Calculated properties

Crystal & Symmetry & System & lab value & Theory & Remark & Highest Γ-point phonon frequency [cm⁻¹] \\
\hline
BiInO₂S & P4mm & - & - & r²SCAN+D3(BJ) & without LO-TO splitting & 541 \\
pyrite-type SnO2 & Pa-3 & +1% uniaxial strain along [111] & unstrained SnO2 (rutile, P42/mnm): highest zone-centre phonon 777 cm⁻¹ (single crystal, B2g mode) & HSE06 & without LO-TO splitting & 666 \\
In₂SnSTe₂ & P3m1 & - & - & HSE06 & without LO-TO splitting & 186 \\
FrRb2Ag3Sb2 & R-3m & - & - & HSE06 & without LO-TO splitting & 195 \\
BaMnGe & P4/nmm & - & - & PBEsol & doubtful: it relaxed to a cell whose proportions differ from the given one's by over 8%; without LO-TO splitting & 275 \\
GeSi₃ & I-42d & +3% uniaxial strain along [100], other dimensions held & Si0.75Ge0.25 (diamond-type random alloy, Fd-3m): highest zone-centre phonon 502 cm⁻¹ (film, 300 K, Raman scattering) & LDA & without LO-TO splitting & 486 \\
NaGaAs & C2/m & -3% biaxial strain in the (001) plane, other dimensions held & - & PET-OMat-S (machine-learned potential) & without LO-TO splitting & 260 \\
Cd3BeSe4 & R3m & - & - & PBEsol & without LO-TO splitting & 520 \\
infinite-layer CaCuO₂ & - & +3% biaxial strain in the (100) plane, other dimensions held & CaCuO2 (infinite-layer, P4/mmm): highest zone-centre phonon 573 cm⁻¹ (film, 300 K, infrared reflectivity) & HSE06 & without LO-TO splitting & 585 \\
PbSi₅C₆ & Pmm2 & - & - & PBEsol & without LO-TO splitting & 876 \\
BaNi2P2 & I4/mmm & +2.4% biaxial strain in the (001) plane & - & HSE06 & without LO-TO splitting & 324 \\
Ca2Pd3Al & R-3m & - & - & PBEsol & without LO-TO splitting & 303 \\
1T-HfS2 & P-3m1 & +1.5% biaxial strain in the (0001) plane, other dimensions held & unstrained HfS2 (P-3m1): highest zone-centre phonon 336 cm⁻¹ (single crystal, Raman scattering) & PET-OMat-S+D3(BJ) (machine-learned potential) & without LO-TO splitting & 328 \\
Ga₇Sb₅As₂ & R3m & at 2 GPa & - & PET-OMAD-S+D3(BJ) (machine-learned potential) & without LO-TO splitting & 268 \\
CaMgSb & I4/mmm & - & - & r2SCAN & without LO-TO splitting & 247 \\
Co₄HfNbSi₄ & Cmmm & +1.6% uniaxial strain along [100] & - & MACE-MPA-0 (machine-learned potential) & without LO-TO splitting & 492 \\